Computed values

When BeCd₃S₄ (beryllium cadmium sulfide) in I4̄2m (+2% uniaxial strain parallel to [110]) is calculated with DFT (PBEsol), the volume is 21.6 Å³ per atom.

When MgIn2SiN4 in I-42m is calculated with HSE06 hybrid DFT, the volume is 12.9 Å³ per atom.

We ran DFT (PBEsol) on Ta₂Pd intermetallic in I4/mcm and found that its volume is 17.0 Å³ per atom.

We ran HSE06 hybrid DFT on Sr₄MgSe₅ (strontium magnesium selenide) in I4/mmm and found that its volume is 29.0 Å³ per atom.

We ran r2SCAN meta-GGA on ordered Cs₀.₅Rb₀.₅LiTe in P4mm and found that its volume is 34.4 Å³ per atom.

When LiHg₂TlTe₄ (lithium mercury thallium telluride) in I4̄2m is calculated with HSE06 hybrid DFT, the volume is 34.7 Å³ per atom.

We ran DFT (PBEsol) on Hf₃Al intermetallic in Pm3̄n and found that its volume is 19.9 Å³ per atom.

We ran DFT (PBEsol) on Nb₁₆CuPt intermetallic in Cmmm and found that its volume is 17.1 Å³ per atom.

When PdAuGa₂ intermetallic in P4/mmm is calculated with r²SCAN+SOC, the volume is 15.6 Å³ per atom.

When Na₃MnO₄ (sodium manganese oxide) in I4̄2m is calculated with SevenNet-0+D3(BJ) (machine-learned potential), the volume is 13.3 Å³ per atom.

We ran rigid-ion Morse (force field) on TiGeO₄ in C2/m (C2/m chemical order, 25% hetero-pairs) and found that its volume is 10.8 Å³ per atom.

We ran MS-B86bl on Bi4SiSe8 in F-43m and found that its volume is 31.5 Å³ per atom.

When ScRhPtSn intermetallic in I4̄m2 is calculated with r2SCAN meta-GGA, the volume is 16.9 Å³ per atom.

We ran r2SCAN meta-GGA on CoPtIr₂Ge₂Si₆ in Pm (-3% biaxial strain parallel to (001)) and found that its volume is 15.0 Å³ per atom.

We ran DFT (PBEsol) on Hf3WCo2Ge3 in Amm2 and found that its volume is 15.4 Å³ per atom.

We ran DFT (PBEsol) on Be₃Zn₃Se₅Te in P3m1 and found that its volume is 20.5 Å³ per atom.

We ran DFT (PBEsol) on TiIr₃SiGe in P6̄m2 and found that its volume is 14.2 Å³ per atom.

We ran PET-OMAD-S (machine-learned potential) on Ti₃TaC₂N₂ in R3̄m (+0.75% biaxial strain parallel to (101̄0)) and found that its volume is 10.0 Å³ per atom.

We ran vdW-DF on Rb₂SnClBr₅ in I4mm and found that its volume is 37.0 Å³ per atom.

When Ge₆Si₃C in R3m (-1.2% biaxial strain parallel to (0001)) is calculated with r2SCAN meta-GGA, the volume is 19.4 Å³ per atom.

We ran r2SCAN meta-GGA on Sc₄PtCo₂Ga intermetallic in R3̄m and found that its volume is 17.1 Å³ per atom.

When LiScSeTe in R3m is calculated with HSE06 hybrid DFT, the volume is 29.3 Å³ per atom.

When MnFe₃Pd₃Ni intermetallic in Pmm2 (at 4 gigapascals) is calculated with DFT (PBEsol), the volume is 12.6 Å³ per atom.

We ran DFT (PBEsol) on Co₈RuIr intermetallic in P3m1 and found that its volume is 11.2 Å³ per atom.

We ran DFT (PBEsol) on ordered FeSn₁.₂₅Si₀.₇₅ in C2 and found that its volume is 18.4 Å³ per atom.

When Ga8P7Sb in I-42m (+0.8% biaxial strain in the (001) plane) is calculated with HSE06 hybrid DFT, the volume is 21.4 Å³ per atom.

When KAgO2 in Pmmm (-3% biaxial strain in the (001) plane) is calculated with HSE06 hybrid DFT, the volume is 15.4 Å³ per atom.

We ran PET-OMat-S (machine-learned potential) on Cr₂TiVN₄ (chromium titanium vanadium nitride) in Cm and found that its volume is 9.0 Å³ per atom.

We ran PET-OMat-S (machine-learned potential) on Zr₄P (zirconium phosphide) in Pm3̄m and found that its volume is 23.7 Å³ per atom.

When Ti₅Cu₃Ga₂ intermetallic in P3m1 is calculated with r2SCAN meta-GGA, the volume is 15.3 Å³ per atom.

We ran DFT (PBEsol) on Ag₅Te₂Se in C2/c (+2.4% biaxial strain parallel to (001)) and found that its volume is 25.4 Å³ per atom.

When rutile SnO2 in P42/mnm is calculated with SCAN, the volume is 12.1 Å³ per atom. In the lab, SnO2 (P42/mnm) shows a volume of 11.92 Å³/atom (diffraction).